Computed values

PBE predicts that InN has a volume of 16.1 Å³/atom. In the lab, InN (P63mc) shows a volume of 15.39 Å³/atom (diffraction).
MACE-MPA-0 (machine-learned potential) gives LiCuAg6O4 (I222) a volume of 14.7 Å³/atom.
MACE-MPA-0 (machine-learned potential) predicts that Ag2In (R-3m) has a volume of 20.2 Å³/atom.
PBE predicts that stishovite (SiO2) (P42/mnm) has a volume of 8.1 Å³/atom. Experimentally, SiO2 (P42/mnm) has a volume of 7.77 Å³/atom (diffraction).
LDA gives TiN a volume of 9.1 Å³/atom. Measurements on TiN (Fm-3m) find a volume of 9.49 Å³/atom (diffraction).
r²SCAN predicts that HfZrO4 (P21) has a volume of 11.6 Å³/atom.
PBEsol predicts that IrPdSi2 (Pmn21) has a volume of 14.3 Å³/atom.
PBE+D3(BJ) predicts that In2SeS (P-3m1) has a volume of 27.8 Å³/atom.
PET-MAD-S 1.6 (machine-learned potential) predicts that VMoN2 (P-6m2) has a volume of 9.3 Å³/atom.
PBEsol predicts that Zr2GeSiO8 (Imm2) has a volume of 10.7 Å³/atom.
r²SCAN gives CuBiOTe (P4/nmm) a volume of 19.5 Å³/atom.
PBEsol gives TiAlGa2O6 (R3) a volume of 9.7 Å³/atom.
LDA predicts that Cd3MgZn2Te6 (P31m) has a volume of 31.3 Å³/atom.
PBEsol predicts that B27 TiSi has a volume of 14.5 Å³/atom.
MACE-MPA-0 (machine-learned potential) predicts that Ti3Nb2Ru5 (P2/m) has a volume of 15.2 Å³/atom.
Stillinger-Weber (force field) predicts that Cd4HgTe5 (Imm2) has a volume of 33.9 Å³/atom.
PBE predicts that Sc3InN4 (Cmmm) has a volume of 11.9 Å³/atom.
MACE-MPA-0+D3(BJ) (machine-learned potential) predicts that Al2InGa9Se3S9 (P31m) has a volume of 23.3 Å³/atom.
PBE gives Ba2ZrTiO6 (P4/mmm) a volume of 14.0 Å³/atom.
PET-OMat-S+D3(BJ) (machine-learned potential) gives K4MgNi3F12 (Im-3m) (remark: not the ground state) a volume of 13.1 Å³/atom.
PBEsol predicts that galena (PbS) has a volume of 25.7 Å³/atom. Experimentally, it has a volume of 25.98 Å³/atom (200 K, diffraction).
EAM (force field) gives AlFe3Co2Ni2 (I4mm) a volume of 11.9 Å³/atom.
EAM (force field) predicts that CoAgCu3 (Imm2) (remark: doubtful: it relaxed to a cell whose proportions differ from the given one's by over 8%) has a volume of 13.1 Å³/atom.
PBE predicts that Li2GeSeS2 (Cc) has a volume of 22.0 Å³/atom.